* AlP, film with its surfaces parallel to the (110) planes, with a thickness of about 8 Å: r²SCAN+D4 IP 6.05 eV
* Hf2N2O (No. 15), (001) surface, 4.8 Å thick film: LAK IP 2.78 eV
* Sb4S3SeTe2 (No. 6), 2D sheet, 1 ML: r²SCAN+D4 (remark: doubtful) IP 5.31 eV
* Sc2TiSiO7 (Cm), (010) surface, 13.1 Å film: GGA-PBEsol IP 6.17 eV
* iron pyrite (FeS2), (001) surface, 5.3 Å thick film: GGA-PBE (remark: doubtful) IP 4.83 eV
* Ca3S2Se (No. 187), (11-20) surface, 6.0 Å thick film: GGA-PBEsol IP 4.38 eV
* zinc blende SiC, (110) surface, H-passivated thin film, t = 13.9 Å: GGA-PBEsol IP 5.06 eV
* PtSe2, sheet: GGA-PBE IP 5.73 eV
* AuCu3O2 (No. 166), (0001) surface, 5.8 Å thick film: WC IP 5.77 eV
* In2SbAs (No. 115), (100) surface, 6.8 Å thick film: GGA-PBE IP 4.64 eV
* Co2SbAsS2 (P21), (001) surface, 5.7 Å film: PW91 IP 4.55 eV
* monoclinic InGaO3, (100) surface, 12.7 Å thick film: HSE06@PBE IP 7.95 eV
* rock-salt LiCl (Fm-3m), (001) surface, 12.8 Å film: LAK IP 7.53 eV
* Ga2Al3P2As3 (No. 160), (11-20) surface, 5.9 Å thick film: GGA-PBEsol IP 5.36 eV
* CdHgZnTe3 (Imm2), (100) surface, 9.0 Å film: GGA-PBEsol IP 5.07 eV
* Hf3ZrSe8 (C2/m), sheet, 2 layers: PBE0@PBE IP 6.35 eV
* TiO2-B, (001) surface, 19.0 Å thick film: LAK IP 7.31 eV; vs expt.: TiO2 (P42/mnm): ionisation energy 7.36 eV (single crystal, (001) face, photoelectron spectroscopy)
* Ga2AlNAs2 (No. 44), (100) surface, 3.7 Å thick film: GGA-PBE IP 4.75 eV
* Al4In2TeSe3S2, 2D sheet: DFT-LDA (remark: doubtful) IP 6.19 eV
* SnSb2Te4 (R-3m), sheet, 2 layers: r²SCAN+rVV10 IP 4.85 eV
* GeSe, 2D sheet: GGA-PBEsol IP 4.33 eV
* AgBiPI (No. 160), (11-20) surface, 8.1 Å thick film: PBEsol+D3(BJ) IP 4.92 eV
* CdPbSeTe (No. 156), (11-20) surface, 9.2 Å thick film: HSEsol IP 5.25 eV
* CdHgSeTe (No. 160), (11-20) surface, 8.9 Å thick film: GGA-PBE IP 5.24 eV
* SrCdSbF (No. 129), (100) surface, 6.6 Å thick film: PBE+D3(BJ) IP 3.09 eV
* Bi-I, (0001) surface, 3.9 Å thick film: DFT-LDA IP 4.85 eV
* RbAsF6 (R-3), (11-20) surface, 11.4 Å film: DFT-LDA IP 9.41 eV
* WSeTe (No. 6), 2D sheet, 2 ML: PBE+D3(BJ) IP 4.73 eV
* cubic InP (No. 216), (110) surface, 10.4 Å thick film: GGA-PBEsol IP 5.18 eV; vs expt.: ionisation energy 5.69 eV ((110) face, photothreshold)
* Cd3SeTe2 (No. 44), (010) surface, 20.2 Å thick film: PBEsol+D3(BJ) IP 5.33 eV
* SrH2, (001) film, about 14 Å thick, with F for the outermost H: GGA-PBE IP 4.13 eV
* wurtzite CdSe, (10-10) surface, 11.2 Å thick film: HSE06@PBE IP 6.20 eV; vs expt.: CdSe (wurtzite, P63mc): ionisation energy 6.62 eV (photothreshold)